Computed values

crystal & symmetry & system & theory & remark & result & experiment \\
\hline
tetragonal MgAs$_2$ & I4$_1$22, No. 98 & sheared by +1.8% between the [110] and [001] axes & PET-OMat-S+D3(BJ) (machine-learned potential) & - & average lattice thermal conductivity at room temperature 3.385 W/mK; lattice thermal conductivity perpendicular to the c axis at room temperature 2.802 W/mK; c-axis phonon thermal conductivity κ$_{ph}$ at room temperature 4.552 W/mK; mean phonon thermal conductivity κ$_{ph}$ at room temperature, excluding phonon-isotope scattering 3.404 W/mK & - \\
α-AlAgO$_2$ & - & - & PET-MAD-S 1.6+D3(BJ) (machine-learned potential) & - & average lattice thermal conductivity at room temperature 48.12 W/mK; lattice thermal conductivity perpendicular to the c axis at room temperature 50.91 W/mK; c-axis phonon thermal conductivity κ$_{ph}$ at room temperature 42.55 W/mK; mean phonon thermal conductivity κ$_{ph}$ at room temperature, excluding phonon-isotope scattering 48.76 W/mK & - \\
Li2TaNbO6 & Amm2 & +1% biaxial strain in the (001) plane & PET-OMat-S (machine-learned potential) & - & average lattice thermal conductivity at room temperature 3.889 W/mK; mean phonon thermal conductivity κ$_{ph}$ at room temperature, excluding phonon-isotope scattering 3.915 W/mK & - \\
Al3PAsSb & Cm & at 1 GPa & PET-OMAD-S (machine-learned potential) & - & average lattice thermal conductivity at room temperature 26.48 W/mK; mean phonon thermal conductivity κ$_{ph}$ at room temperature, excluding phonon-isotope scattering 26.82 W/mK & - \\
ZnTe & P3m1 & - & PET-OMAD-S (machine-learned potential) & - & average lattice thermal conductivity at room temperature 14.63 W/mK; lattice thermal conductivity perpendicular to the c axis at room temperature 15.46 W/mK; c-axis phonon thermal conductivity κ$_{ph}$ at room temperature 12.97 W/mK; mean phonon thermal conductivity κ$_{ph}$ at room temperature, excluding phonon-isotope scattering 15.18 W/mK & ZnTe (F-43m): thermal conductivity 0.18 W/(cm K) (300 K, lattice part), thermal conductivity 18 W/(m K) (300 K); ZnTe (cubic, F-43m): thermal conductivity 0.18 W/(cm K), or 18 W/(m K) (300 K) \\
K2NiF4-type ZnRb$_2$F$_4$ & - & - & r2SCAN meta-GGA & - & average lattice thermal conductivity at room temperature 2.264 W/mK; lattice thermal conductivity perpendicular to the c axis at room temperature 2.656 W/mK; c-axis phonon thermal conductivity κ$_{ph}$ at room temperature 1.478 W/mK; mean phonon thermal conductivity κ$_{ph}$ at room temperature, excluding phonon-isotope scattering 2.268 W/mK & - \\
wurtzite MgSe & P6$_3$mc, No. 186 & - & DFT (PBEsol) & - & average lattice thermal conductivity at room temperature 16.04 W/mK; lattice thermal conductivity perpendicular to the c axis at room temperature 15.07 W/mK; c-axis phonon thermal conductivity κ$_{ph}$ at room temperature 17.97 W/mK; mean phonon thermal conductivity κ$_{ph}$ at room temperature, excluding phonon-isotope scattering 17.10 W/mK & - \\
Al2PAs & P3m1 & at 0.5 GPa & PET-MAD-S 1.6 (machine-learned potential) & - & average lattice thermal conductivity at room temperature 65.06 W/mK; lattice thermal conductivity perpendicular to the c axis at room temperature 72.05 W/mK; c-axis phonon thermal conductivity κ$_{ph}$ at room temperature 51.07 W/mK; mean phonon thermal conductivity κ$_{ph}$ at room temperature, excluding phonon-isotope scattering 65.06 W/mK & - \\
tetragonal GaIn$_5$As$_6$ & P$\bar{4}$m2, No. 115 & - & DFT (PBEsol) & doubtful & average lattice thermal conductivity at room temperature 14.07 W/mK; c-axis phonon thermal conductivity κ$_{ph}$ at room temperature 11.88 W/mK; mean phonon thermal conductivity κ$_{ph}$ at room temperature, excluding phonon-isotope scattering 14.10 W/mK & - \\
tetragonal AuRbS$_2$ & P4/mbm, No. 127 & - & PET-MAD-S 1.6+D3(BJ) (machine-learned potential) & - & average lattice thermal conductivity at room temperature 5.063 W/mK; lattice thermal conductivity perpendicular to the c axis at room temperature 1.458 W/mK; c-axis phonon thermal conductivity κ$_{ph}$ at room temperature 12.27 W/mK; mean phonon thermal conductivity κ$_{ph}$ at room temperature, excluding phonon-isotope scattering 5.096 W/mK & - \\
orthorhombic B$_2$NP & Pmn2$_1$, No. 31 & -0.75% [010] uniaxial strain & PET-OMat-S (machine-learned potential) & - & average lattice thermal conductivity at room temperature 65.38 W/mK; mean phonon thermal conductivity κ$_{ph}$ at room temperature, excluding phonon-isotope scattering 69.12 W/mK & - \\
orthorhombic ZnBaO$_2$ & Cmcm, No. 63 & - & DFT (PBEsol) & - & average lattice thermal conductivity at room temperature 4.169 W/mK; mean phonon thermal conductivity κ$_{ph}$ at room temperature, excluding phonon-isotope scattering 4.191 W/mK & - \\
β-Ga$_2$O$_3$ & - & - & PET-OMAD-S (machine-learned potential) & - & average lattice thermal conductivity at room temperature 15.56 W/mK; mean phonon thermal conductivity κ$_{ph}$ at room temperature, excluding phonon-isotope scattering 15.71 W/mK & thermal conductivity 0.2 W/(cm K) (β) \\
trigonal AlB$_5$N$_6$ & P3m1, No. 156 & +2.25% equibiaxial strain in (0001) & PET-OMAD-S (machine-learned potential) & - & average lattice thermal conductivity at room temperature 138.2 W/mK; lattice thermal conductivity perpendicular to the c axis at room temperature 174.6 W/mK; c-axis phonon thermal conductivity κ$_{ph}$ at room temperature 65.48 W/mK; mean phonon thermal conductivity κ$_{ph}$ at room temperature, excluding phonon-isotope scattering 163.0 W/mK & - \\
HgTe & F-43m & - & DFT (PBEsol) & doubtful: the differences between the cells may be largely numerical noise or rounding & average lattice thermal conductivity at room temperature 2.385 W/mK; mean phonon thermal conductivity κ$_{ph}$ at room temperature, excluding phonon-isotope scattering 2.397 W/mK & thermal conductivity 2 W/(m K) (sphalerite, 300 K) \\
hexagonal Mg$_2$NCl & P6$_3$/mmc, No. 194 & - & PET-OMat-S (machine-learned potential) & - & average lattice thermal conductivity at room temperature 8.440 W/mK; lattice thermal conductivity perpendicular to the c axis at room temperature 10.34 W/mK; c-axis phonon thermal conductivity κ$_{ph}$ at room temperature 4.646 W/mK; mean phonon thermal conductivity κ$_{ph}$ at room temperature, excluding phonon-isotope scattering 8.839 W/mK & - \\
stannite SnCdAg$_2$S$_4$ & - & - & PET-MAD-S 1.6 (machine-learned potential) & - & average lattice thermal conductivity at room temperature 0.623 W/mK; lattice thermal conductivity perpendicular to the c axis at room temperature 0.706 W/mK; c-axis phonon thermal conductivity κ$_{ph}$ at room temperature 0.456 W/mK; mean phonon thermal conductivity κ$_{ph}$ at room temperature, excluding phonon-isotope scattering 0.626 W/mK & - \\
trigonal Zn$_2$MgS$_2$Se & P3m1, No. 156 & -1% equibiaxial strain in (0001) & PET-OMat-S (machine-learned potential) & - & average lattice thermal conductivity at room temperature 12.56 W/mK; lattice thermal conductivity perpendicular to the c axis at room temperature 13.92 W/mK; c-axis phonon thermal conductivity κ$_{ph}$ at room temperature 9.845 W/mK; mean phonon thermal conductivity κ$_{ph}$ at room temperature, excluding phonon-isotope scattering 13.15 W/mK & - \\
trigonal Zn$_2$MgO$_3$ & P3m1, No. 156 & external pressure of 20 GPa & r2SCAN meta-GGA & - & average lattice thermal conductivity at room temperature 21.47 W/mK; lattice thermal conductivity perpendicular to the c axis at room temperature 23.79 W/mK; c-axis phonon thermal conductivity κ$_{ph}$ at room temperature 16.83 W/mK; mean phonon thermal conductivity κ$_{ph}$ at room temperature, excluding phonon-isotope scattering 22.46 W/mK & - \\
tetragonal ZnNaAsO$_4$ & I$\bar{4}$, No. 82 & - & r2SCAN meta-GGA & - & average lattice thermal conductivity at room temperature 3.053 W/mK; lattice thermal conductivity perpendicular to the c axis at room temperature 3.324 W/mK; mean phonon thermal conductivity κ$_{ph}$ at room temperature, excluding phonon-isotope scattering 3.060 W/mK & - \\
cubic SnHf$_3$O$_8$ & P$\bar{4}$3m, No. 215 & - & r2SCAN meta-GGA & doubtful & average lattice thermal conductivity at room temperature 3.724 W/mK; mean phonon thermal conductivity κ$_{ph}$ at room temperature, excluding phonon-isotope scattering 3.731 W/mK & - \\
α-BeO & - & - & DFT (PBEsol) & - & average lattice thermal conductivity at room temperature 366.0 W/mK; lattice thermal conductivity perpendicular to the c axis at room temperature 366.8 W/mK; c-axis phonon thermal conductivity κ$_{ph}$ at room temperature 364.4 W/mK; mean phonon thermal conductivity κ$_{ph}$ at room temperature, excluding phonon-isotope scattering 373.8 W/mK & thermal conductivity 250 W/(m K) (substrate), thermal conductivity 370 W/(m K) (bromellite, in the basal plane), thermal conductivity 2.1 W/(cm K) (density 2.8 g/cm3) \\
orthorhombic B$_4$PAsSb$_2$ & Pmm2, No. 25 & external pressure of 6 GPa & PET-OMat-S (machine-learned potential) & - & average lattice thermal conductivity at room temperature 162.2 W/mK; mean phonon thermal conductivity κ$_{ph}$ at room temperature, excluding phonon-isotope scattering 192.3 W/mK & - \\
rhombohedral ZnGaInO$_4$ & R3m, No. 160 & -2% equibiaxial strain in (0001) & r2SCAN meta-GGA & - & average lattice thermal conductivity at room temperature 26.54 W/mK; lattice thermal conductivity perpendicular to the c axis at room temperature 30.20 W/mK; c-axis phonon thermal conductivity κ$_{ph}$ at room temperature 19.22 W/mK; mean phonon thermal conductivity κ$_{ph}$ at room temperature, excluding phonon-isotope scattering 27.33 W/mK & - \\